compound  symmetry  case  method  remark  volume [Å³/atom]  observed
Cu9InSn2  P2, monoclinic  -  PBEsol  -  13.9  -
ordered AlP0.5As0.5  P3m1, trigonal  -  GFN1-xTB (tight binding)  -  21.5  -
niobium (Nb)  -  -1% biaxial strain parallel to (001)  r2SCAN  -  17.9  unstrained Nb (Im-3m): volume = 17.98 Å³/atom (diffraction)
anatase-type zirconia  I41/amd, tetragonal  +2% biaxial strain parallel to (001)  PBEsol  -  14.4  unstrained ZrO2 (P21/c): volume = 11.70 Å³/atom (diffraction)
In2O2Te  I4/mmm, tetragonal  -  r2SCAN  -  17.7  -
N3TaTi2  P-6m2, hexagonal  -  r2SCAN  doubtful  10.2  -
bismuth antimonate (BiSbO4)  P21/c, monoclinic  -1.5% biaxial strain parallel to (001)  SevenNet-l3i5+D3(BJ) (machine-learned potential)  -  14.7  unstrained BiSbO4 (C2/c): volume = 12.86 Å³/atom (293 K, diffraction)
ordered Sn0.125Si0.875  P3m1, trigonal  +2% biaxial strain parallel to (0001)  r2SCAN  -  22.4  -
Ge4Ni3Pd  Pm, monoclinic  -0.75% axial strain in the [001] direction  PBE  -  14.6  -
AuCuSn2  P-3m1, trigonal  -  PET-OMat-S (machine-learned potential)  -  21.6  -
InKTe2  I4/mcm, tetragonal  +4.5% biaxial strain parallel to (110)  PET-MAD-S 1.6 (machine-learned potential)  -  37.3  unstrained InKTe2 (I4/mcm): volume = 33.78 Å³/atom (296 K, diffraction)
SnWO5  I4mm  -  CHGNet 0.3.0 (machine-learned potential)  -  19.1  -
zinc-blende GaAs  F-43m  -  PBE  -  23.7  volume = 22.59 Å³/atom (diffraction)
IrPtGe2  Pmn21  -0.8% biaxial strain in the (001) plane  r2SCAN  -  15.8  -
AlAs2Br2V  I-4m2, tetragonal  +3% biaxial strain parallel to (001)  MACE-MPA-0 (machine-learned potential)  -  24.1  -
L10 CoPt  -  pressure: 4.5 GPa  MEAM (force field)  -  13.2  CoPt (P4/mmm) at ambient pressure: volume = 13.34 Å³/atom (diffraction)